Calculated properties

r2SCAN+U run on CuBe4O5 (P-4m2) finished: density = 3.94 g/cm³, energy above competing phases = 23 meV/atom
r2SCAN, from the Fermi surface run on Ti₃CdN (No. 221) finished: mean plasma frequency = 2.58 eV
r2SCAN meta-GGA run on LaAsF (Cmce) finished: formation energy = -2.62 eV/atom
r2SCAN meta-GGA run on Na₅Li₂Te₂ (No. 129) finished: volume = 29.9 Å³/atom
r2SCAN meta-GGA run on MgAl₂Ti₃O₁₀(010) slab (No. 38) finished: surface energy = 1.14 J/m2
r2SCAN meta-GGA run on Al₂Mo₃O₁₂ (No. 148) finished: net magnetic moment = 0.00 μB/atom
r2SCAN meta-GGA run on MoReTc₂ (No. 131) finished: shear modulus = 102 GPa, Young's modulus = 277 GPa
r2SCAN+rVV10 run on Cu6As4S9 (P21) finished: volume = 18.7 Å³/atom; vs experimental value: Cu6As4S9 (P1): volume 18.98 Å³/atom (diffraction)
GGA-PBEsol run on Ti₃Pt₂CuO (No. 227) finished: net magnetic moment = 0.00 μB/atom
TASK run on AlTiSbO6 (P42nm) finished: calculated excess of the least direct gap over the band gap in TASK = 0.00 eV
r2SCAN+rVV10 run on SnTe2 (P-3m1) finished: volume = 32.2 Å³/atom
r2SCAN meta-GGA run on MgCdInAsSe2 (P63mc) finished: formation energy = -0.86 eV/atom
G₀W₀@r2SCAN run on chalcopyrite CdSiAs2 (I-42d), start: r²SCAN, carriers: holes finished: hole mass by G0W0, in the lightest direction = 0.18 mₑ, hole mass by G0W0, in the heaviest direction = 0.43 mₑ, assured density-of-states mass of the holes by G0W0 = 0.29 mₑ, complexity factor of the holes by G0W0 = 1.0, assured complexity factor of the holes by G0W0 = 1.0
r2SCAN meta-GGA run on CdIr₂O₄ (No. 227) finished: density = 10.56 g/cm³, energy above competing phases = 178 meV/atom, cohesive energy = 4.60 eV/atom
HSE06 hybrid DFT run on SmBiAl₂Mo₂O₁₂ (No. 7) finished: lattice thermal conductivity along a at 300 K by the Boltzmann equation in HSE06 = 2.72 W/(m K), lattice thermal conductivity along b at 300 K by the Boltzmann equation in HSE06 = 2.88 W/(m K), lattice thermal conductivity along c at 300 K by the Boltzmann equation in HSE06 = 3.61 W/(m K), free path beyond which half of the heat is carried at 300 K by the Boltzmann equation in HSE06 = 44.4 nm, mean lattice thermal conductivity with one isotope of each element at 300 K by the Boltzmann equation in HSE06 = 3.09 W/(m K), share of the heat-carrying phonons' scattering that is by four-phonon collisions at 300 K by the Boltzmann equation in HSE06 = 4.8 %
r2SCAN meta-GGA run on Mg₃Zr₄NbN₈ (No. 166) finished: contrast of the reflectance between polarisations at 555 nm = 15 points
HSE06 hybrid DFT run on Pb₄Zr₃TiO₁₂ (No. 160) (remark: without LO-TO splitting) finished: highest zone-center phonon frequency = 814 cm-1
r2SCAN meta-GGA run on ZrTiN₂ (No. 166) finished: net magnetic moment = 0.00 μB/atom
r2SCAN, for the best-conducting or the mean polarisation run on Sc₆ZrTe₉ (No. 162), wavelength: 633, thickness: 10 (remark: above a zero of ε1 at 1.26 eV that is too damped to count) finished: energy of the lowest plasmon for the best-conducting or the mean polarisation = 16.45 eV
linear response in r2SCAN run on BaTiNb₂N₄ (No. 129), spin-orbit: if heavy finished: electron-phonon coupling λ = 0.61
r2SCAN+rVV10 run on Rb₂CdGeTe₄ (No. 121), temperature: 300 finished: lattice thermal conductivity in its best direction at 300 K by the Boltzmann equation in r2SCAN = 1.37 W/(m K), mean lattice thermal conductivity with one isotope of each element at 300 K by the Boltzmann equation in r2SCAN = 0.93 W/(m K), share of the heat-carrying phonons' scattering that is by four-phonon collisions at 300 K by the Boltzmann equation in r2SCAN = 10.3 %, free path beyond which half of the heat is carried at 300 K by the Boltzmann equation in r2SCAN = 15.1 nm, lattice thermal conductivity along a at 300 K by the Boltzmann equation in r2SCAN = 0.70 W/(m K), lattice thermal conductivity along b at 300 K by the Boltzmann equation in r2SCAN = 0.70 W/(m K)
r2SCAN meta-GGA run on PaOsSb₃ (No. 57) finished: volume = 23.6 Å³/atom
a thermal average over PBEsol's bands (fitted to HSE06's) run on BaO (No. 194), carriers: electrons finished: electrons' conductivity mass on HSE06's bands = 0.428 mₑ
r2SCAN+rVV10 run on PtSnSb₂ (No. 2) finished: volume = 25.8 Å³/atom
r2SCAN+rVV10 run on BPH4 (Pmmn), (100) surface finished: surface energy = 0.10 J/m2
r2SCAN meta-GGA run on NaPd₃H₄(021) slab (No. 55) finished: work function = 4.12 eV
r2SCAN+rVV10 run on Cd₂ZnAs₆ (No. 22), temperature: 300 finished: lattice thermal conductivity in its best direction at 300 K by the Boltzmann equation in r2SCAN = 3.13 W/(m K), mean lattice thermal conductivity with one isotope of each element at 300 K by the Boltzmann equation in r2SCAN = 2.30 W/(m K), share of the heat-carrying phonons' scattering that is by four-phonon collisions at 300 K by the Boltzmann equation in r2SCAN = 13.3 %, free path beyond which half of the heat is carried at 300 K by the Boltzmann equation in r2SCAN = 50.3 nm, lattice thermal conductivity along a at 300 K by the Boltzmann equation in r2SCAN = 1.87 W/(m K), lattice thermal conductivity along b at 300 K by the Boltzmann equation in r2SCAN = 1.87 W/(m K)
r2SCAN+rVV10 run on CuGa (No. 187) finished: plasma frequency along a = 7.98 eV, plasma frequency along b = 7.98 eV, plasma frequency along c = 7.63 eV, highest plasma frequency of any direction = 7.98 eV
HSE06+D3 run on AlHS (No. 160) finished: net magnetic moment = 0.00 μB/atom
r2SCAN+rVV10 run on Mg₃VS₄ (No. 123), temperature: 300, grain: 20 (remark: without scattering by spins) finished: lattice thermal conductivity in its best direction at 300 K by the Boltzmann equation in r2SCAN = 19.42 W/(m K), mean lattice thermal conductivity with one isotope of each element at 300 K by the Boltzmann equation in r2SCAN = 17.39 W/(m K), lattice thermal conductivity along a at 300 K by the Boltzmann equation in r2SCAN = 19.42 W/(m K), lattice thermal conductivity along b at 300 K by the Boltzmann equation in r2SCAN = 19.42 W/(m K), lattice thermal conductivity along c at 300 K by the Boltzmann equation in r2SCAN = 11.58 W/(m K)
r2SCAN meta-GGA run on LiCuO (No. 142) finished: static dielectric constant = 8.0
r2SCAN meta-GGA run on Fe₇Ni₃ (No. 12) finished: net magnetic moment = 2.21 μB/atom; vs experimental value: Fe0.7Ni0.3 (alloy, fcc, Fm-3m): saturation moment per atom 1.16 μB (powder, 5 K, 5 μm single-crystal particles, magnetization curve extrapolation)